DFT results

Within PBEsol, Cd2HfZrN4 (Imma, No. 74) (Imma ordering, 62% unlike pairs) is found to have a calculated bandgap of 0.0 eV. Ge3PbC4 (Pm, No. 6) was studied in PBEsol, where its calculated bandgap equals 0.0 eV. Within SCAN0, BaMg2O3 (Immm) is found to have a calculated direct band gap of 6.044 eV. Ni2AuCuSn4 (P-3m1, No. 164) was studied in PBEsol (remark: without LO-TO splitting), where its highest phonon wavenumber at q = 0 (without LO–TO splitting) equals 241 cm-1. Within PBEsol, A15 Zr3Au (Pm-3n, No. 223) (-3% (110) biaxial strain, out-of-plane dimension fixed) is found to have an average DOS within approximately ±0.2 eV of the Fermi level of 1.030 states/eV per atom, an E(ε) − E(0) of 36.19 meV per atom and a mean in-plane normal stress in the tension-positive convention of -10.30 GPa. Cu2SiS2Se (Imm2, No. 44) was studied in PET-OMAD-S (machine-learned potential), where its average volume per atom equals 18 Å³ per atom. Within BEEF-vdW, CoSnO3 (R-3, No. 148) (uniaxial strain ∥ [0001]: -3%, transverse dimensions constant) (remark: doubtful: the gap is so narrow that the bands may be crossed or inverted) is found to have a calculated bandgap of 0.1 eV. Nb15Co (Cmmm, No. 65) was studied in PBEsol, where its bulk modulus B equals 186 GPa. Within PBE0, AgHg2InSe4 (P1, No. 1) (remark: doubtful: it includes the strain energy of another functional's geometry) is found to have a total energy with respect to the I-42m-ordered phase of 7.225 meV per atom. AuCoS2 (P63/mmc) was studied in r²SCAN, where its a-axis length equals 3.355 Å, its c equals 13.81 Å, its crystal density equals 7.897 g/cm³ and its mean nearest-neighbor separation equals 2.263 Å. CrHfF6 (I4/mmm, No. 139) (↑↓↑↓ spin stacking of (110) planes) was studied in r²SCAN, where its magnetic moment per atom equals 0.0 μ_B/atom. Within MACE-MPA-0 (machine-learned potential), Sc6Cu2Ga3Sn (I4mm, No. 107) is found to have a single-crystal elastic constant C44 of 48.53 GPa, a Poisson's ratio (Voigt–Reuss–Hill average) of 0.324, a longitudinal acoustic velocity (polycrystalline average) of 4.659 km/s, a transverse elastic wave velocity in the polycrystal of 2.376 km/s and a Debye temperature from elastic wave velocities of 297.1 K. Within r2SCAN+rVV10, HfMoSe4 (P-3m1, No. 164) is found to have a VRH shear modulus G of 29.15 GPa, a VRH Young's modulus of 69.99 GPa, a single-crystal elastic constant C11 of 127.4 GPa, a single-crystal elastic constant C12 of 20.94 GPa, a single-crystal elastic constant C13 of 13.77 GPa and a single-crystal elastic constant C33 of 43.99 GPa. Within HSE06, Sn4Si3Ge (P3m1, No. 156) ((0001) in-plane biaxial strain of -1.5%) is found to have an average volume per atom of 27 Å³ per atom. CdMg4O5 (I4/mmm, No. 139) was studied in HSE06, where its calculated direct band gap equals 4.506 eV. Within HSE06, Ag7Pb (Fm-3m, No. 225) (remark: doubtful: the k-mesh, or the interpolation on it, may be too coarse) is found to have an average DOS within approximately ±0.2 eV of the Fermi level of 0.278 states/eV per atom. Hf3Nb3Pt2 (Pmm2, No. 25) (uniaxial strain ∥ [010]: -4.5%, transverse dimensions constant) was studied in PBEsol, where its average DOS within approximately ±0.2 eV of the Fermi level equals 0.623 states/eV per atom, its E(ε) − E(0) equals 44.02 meV per atom and its tension-positive uniaxial stress equals -18.71 GPa. Within HSE12, Ce2Ir3PdSi4 (P-4m2, No. 115) is found to have a magnetic moment per atom of 0.2 μ_B/atom. Eu2CuAu3Si4 (C222, No. 21) was studied in PBEsol, where its crystal density equals 9.919 g/cm³, its mean nearest-neighbor separation equals 2.565 Å, its a-axis length equals 5.964 Å, its b-axis length equals 10.11 Å, its c equals 5.946 Å and its ⟨dNN⟩ (Si site, 5-fold coordination) equals 2.473 Å. InBPSb (P2221, No. 17) was studied in r²SCAN (remark: doubtful), where its average DOS within approximately ±0.2 eV of the Fermi level equals 0.436 states/eV per atom. V3O (I-42m, No. 121) was studied in PET-OMAD-S (machine-learned potential), where its average volume per atom equals 11 Å³ per atom. Within r²SCAN, LaIrSbO6 (P312, No. 149) is found to have an a-axis length of 5.304 Å, a c of 5.164 Å, a crystal density of 7.244 g/cm³ and a mean nearest-neighbor separation of 2.055 Å. Mn3Si (P63/mmc) (spins parallel) was studied in LDA, where its calculated bandgap equals 0.0 eV. As measured, Mn3Si (Fm-3m) has a band gap of 0 eV (a metal, no gap). B2 BaS was studied in PBEsol, where its me* equals 0.34 m_0. Within HSEsol, Tl2MnSnTe4 (I-42m, No. 121) ((001) in-plane biaxial strain of +2%) is found to have a magnetic moment per atom of 0.0 μ_B/atom. epsilon-FeSi (P213) was studied in rMS-RPBEl, where its average volume per atom equals 11 Å³ per atom. Within PBEsol, GaAl4BP6 (Cm) (+3% uniaxial strain along [010]) is found to have a hole effective mass (harmonic mean over directions) of 0.398 m_0, an E(ε) − E(0) of 6.686 meV per atom and a tension-positive uniaxial stress of 3.763 GPa. Ti5Mg2 (C2/m) was studied in PBEsol, where its average DOS within approximately ±0.2 eV of the Fermi level equals 1.288 states/eV per atom. Within rMS-RPBEl, TiTa4 (Fmmm, No. 69) is found to have an average DOS within approximately ±0.2 eV of the Fermi level of 1.526 states/eV per atom. B2PN (I-42d, No. 122) was studied in PBEsol+D3(BJ), where its me* equals 0.33 m_0. Within MACE-MPA-0 (machine-learned potential), BaMg2Hg3O6 (C2/m, No. 12) is found to have an average volume per atom of 17 Å³ per atom. Within HSE06, ScAlBr6 (Fm-3m) is found to have a me* of 0.48 m_0.